First-principles data

r²SCAN predicts that Ag3P2O7 in Imma has a first-neighbor distance r(P–O) of 1.50 Å and a first-neighbor distance r(Ag–O) of 2.15 Å. r²SCAN+U gives Sr3Mn2PuO9 in P-3m1 a Bader volume averaged over Sr sites of 16.2 Å³, a Bader volume averaged over Mn sites of 6.7 Å³, a Bader volume averaged over Pu sites of 14.7 Å³ and a Bader volume averaged over O sites of 12.7 Å³. Experiment gives Ge1 Li1 Se2 (P-1) a volume of 23.17 Å³/atom (296 K, diffraction). r²SCAN gives Ge1 Li1 Se2 in #2 a V/N of 23.8 Å³/atom. r²SCAN predicts that In5 La4 in #193 has a theoretical E$_{gap}$ of 0.00 eV. r²SCAN predicts that Co2 La2 Sn1 in #65 has a La 5d PDOS at E$_{F}$ (states/eV/La atom) of 0.51, a La 4f PDOS at E$_{F}$ (states/eV/La atom) of 0.076, a Co 3d PDOS at E$_{F}$ (states/eV/Co atom) of 0.47, a Sn 5s PDOS at E$_{F}$ (states/eV/Sn atom) of 0.036 and a Sn 5p PDOS at E$_{F}$ (states/eV/Sn atom) of 0.53. r²SCAN predicts that Ag6 Sc2 Y1 in #12 has a density of states at the Fermi level of 0.45 per eV per atom. HSE06 predicts that Li2SnGeBr6 in R3 has a theoretical E$_{gap}$ of 3.64 eV. HSE06 gives Cd2 Cu1 O6 Te1 in #12 a theoretical min. direct gap of 2.66 eV and a theoretical E$_{g}$ (with SOC) of 2.61 eV. r²SCAN gives Chevrel-phase SrMo$_{6}$S$_{8}$ a magnitude of the Mo quadrupole coupling constant of 1.34 MHz and a position of the highest-frequency peak in the molybdenum NQR spectrum of 0.380 MHz. r²SCAN+U gives Mg2 O3 V1 in #71 an electron effective mass m$_{e}$* along the a direction of 0.38 m0, a m$_{e}$*[001] of 0.38 m0 and an electron effective mass along b of 0.43 m0. r²SCAN gives Al1 Ba1 H1 Si1 in #156 a Ba 5p PDOS per atom integrated over occupied states of 6.0, a barium 5p band centre (filled states only, valence band top at zero) of -13.04 eV, an Al 3p PDOS per atom integrated over occupied states of 2.2, an aluminum 3p band centre (filled states only, valence band top at zero) of -3.38 eV, a Si 3p PDOS per atom integrated over occupied states of 3.6 and a silicon 3p band centre (filled states only, valence band top at zero) of -1.43 eV. r²SCAN gives Ba2 Mg2 Zn3 in #12 a real dielectric function ε$_{1}$(633 nm) of -8.4 and an ε$_{2}$ at 633 nm of 18.